Computed values

compound, symmetry, case, theory, remark, ω_max(Γ) [cm^-1], experimental value
trigonal AlGaPSb, "P3m1, no. 156", -, DFT (r2SCAN), without LO-TO splitting, 379, -
calcite-type scandium orthoborate, -, at a pressure of 6 GPa, DFT (PBE), without LO-TO splitting, 1219, -
ZB indium monophosphide, -, "biaxially strained by +2% in the (001) plane, cell otherwise fixed", GFN1-xTB (tight binding), without LO-TO splitting, 311, "unstrained InP (zincblende, F-43m): highest zone-centre phonon = 308.2 cm⁻¹ (4.2 K, quoted from earlier work)"
trigonal CaCd2P2, "P-3m1, no. 164", -, PET-OMAD-S (machine-learned potential), without LO-TO splitting, 249, -
trigonal AlAsInP, "P3m1, no. 156", "(0001) biaxial strain, ε = -2.4%", revPBE+D3(BJ), without LO-TO splitting, 426, -
wurtzite gallium monophosphide, "P63mc, no. 186", -, GFN1-xTB (tight binding), without LO-TO splitting, 314, GaP (F-43m): highest zone-centre phonon = 364.8 cm⁻¹ (far-infrared ellipsometry)
Ge2Si, I-4m2, "+2% biaxial strain in the (001) plane, other dimensions held", GFN1-xTB (tight binding), without LO-TO splitting, 299, -
rhombohedral InN2Sc, "R-3m, no. 166", -, MACE-MPA-0+D3(BJ) (machine-learned potential), without LO-TO splitting, 517, -
tetragonal Ba2BiO6Sc, "P4/mmm, no. 123", -, MACE-MPA-0 (machine-learned potential), without LO-TO splitting, 567, -
orthorhombic AuPdSn8, "C222, no. 21", -, MACE-MPA-0 (machine-learned potential), without LO-TO splitting, 138, -
orthorhombic CrGe2Zn2, "Imm2, no. 44", -, PET-OMat-S (machine-learned potential), without LO-TO splitting, 252, -
hexagonal CdGa2O6Sn, "P-6m2, no. 187", -, MACE-MPA-0 (machine-learned potential), without LO-TO splitting, 642, -
orthorhombic Ge3O8Sn, "Cmmm, no. 65", "under uniaxial strain of -4.5% in the [001] direction, other dimensions fixed", DFT (PBE), without LO-TO splitting, 821, -
MgScS2I, I-4m2, on the lattice of MgScSe2I, DFT (PBEsol), without LO-TO splitting, 299, -
AlB2-type YB2, P6/mmm, "+2% biaxial strain in the (0001) plane, other dimensions held", PET-MAD-S 1.6 (machine-learned potential), without LO-TO splitting, 545, -
tetragonal Cd5S2Se2Te, "I-4m2, no. 119", -, DFT (PBE), without LO-TO splitting, 253, -
Cu2AlGaO4, P-3m1, at 3 GPa, MACE-MPA-0 (machine-learned potential), without LO-TO splitting, 742, -
TiAl, P-6m2, +1.6% biaxial strain in the (11-20) plane, PET-OMat-S (machine-learned potential), without LO-TO splitting, 317, -
Ti2PSn, P63/mmc, -, PET-OMat-S (machine-learned potential), without LO-TO splitting, 418, -
tetragonal K2NiO2, "I4/mmm, no. 139", "(001) biaxial strain, ε = -1.2%", PW91, without LO-TO splitting, 796, -
D022 niobium trialuminide, -, -, SevenNet-0 (machine-learned potential), without LO-TO splitting, 312, -
monoclinic Al2AsInP2, "Cm, no. 8", -, DFT (PBE), without LO-TO splitting, 424, -
hcp platinum, -, "biaxially strained by +4.5% in the (0001) plane, cell otherwise fixed", EAM (force field), without LO-TO splitting, 106, -
LiBiO3, R-3c, -, MACE-MPA-0+D3(BJ) (machine-learned potential), without LO-TO splitting, 654, -
tetragonal Al2PSb, "P-4m2, no. 115", lattice parameters set to Al2AsSb values, DFT (PBEsol), without LO-TO splitting, 352, -
SnSiO4, Cmmm, -, DFT (PBEsol), without LO-TO splitting, 826, -
rhombohedral AlGaN2, "R3m, no. 160", -, DFT (PBEsol), without LO-TO splitting, 707, -
tetragonal Pb3SeSnTe3, "P4/mmm, no. 123", -, SCAN, without LO-TO splitting, 130, -
hexagonal PbTe4Zn3, "P63mc, no. 186", -, MACE-MPA-0 (machine-learned potential), without LO-TO splitting, 157, -
ZrMoN2, P-6m2, +0.5% biaxial strain in the (0001) plane, DFT (r2SCAN), without LO-TO splitting, 589, -
IrPdSi2, Pmn21, -, MACE-MPA-0 (machine-learned potential), without LO-TO splitting, 376, -
C1b AuMnSb, -, -, DFT (PBEsol), not the ground state; without LO-TO splitting, 148, -